Within SevenNet-l3i5 (machine-learned potential), SnGe$_3$Se$_4$ (Cm, #8) is found to have a formation energy of -0.28 eV per atom. Ti$_2$MgSrO$_6$ (I4mm, #107) was studied in r2SCAN, where its formation energy equals -3.25 eV per atom. Within PBEsol, Zn$_2$CdCuO$_4$ (Pm, #6) is found to have a formation energy of -1.03 eV per atom. Pt$_4$S$_5$Se$_3$ (Cm, #8) was studied in revPBE (remark: doubtful: it includes the strain energy of another functional's geometry), where its formation energy equals -0.26 eV per atom. Ti$_2$HfPb$_3$S$_9$ (Cmmm, #65) was studied in rVV10 (remark: doubtful: it includes the strain energy of another functional's geometry), where its formation energy equals -0.99 eV per atom. Within PBEsol, AgGaSn2O6 (R3) is found to have a formation energy of -1.44 eV per atom. ZnHg$_3$Cd$_2$Te$_6$ (P3m1, #156) (ordering with P3m1 symmetry, 10% of pairs unlike) was studied in PET-OMAD-S (machine-learned potential), where its formation energy equals -0.25 eV per atom. AlRhLi$_2$ (F$\bar{4}$3m, #216) was studied in PBEsol, where its formation energy equals -0.45 eV per atom. ZnMgCd$_2$Te$_4$ (P222$_1$, #17) was studied in MACE-MPA-0 (machine-learned potential), where its formation energy equals -0.59 eV per atom. Within optB86b-vdW, PtAl$_2$ (I4/mcm, #140) is found to have a formation energy of -0.69 eV per atom. Experiment gives PtAl2 (Fm-3m) a formation enthalpy of -252 kJ/mol (quoted from the de Boer and Pretorius compilations). GaBAsSb (Immm, #71) was studied in PET-OMAD-S (machine-learned potential), where its formation energy equals 0.73 eV per atom. Ge$_2$CO$_2$ (I$\bar{4}$m2, #119) was studied in MACE-MPA-0+D3(BJ) (machine-learned potential), where its formation energy equals -0.78 eV per atom. ScGaAl4N6 (Cm) was studied in rev-vdW-DF2, where its formation energy equals -1.48 eV per atom. Within PBE+U, GdPtAl (Pnma) is found to have a formation energy of -1.09 eV per atom. Within MACE-MPA-0 (machine-learned potential), GaScN$_2$ (Pna2$_1$, #33) is found to have a formation energy of -1.07 eV per atom. AlCuNb$_2$ (Pmmm, #47) was studied in r2SCAN, where its formation energy equals -0.16 eV per atom.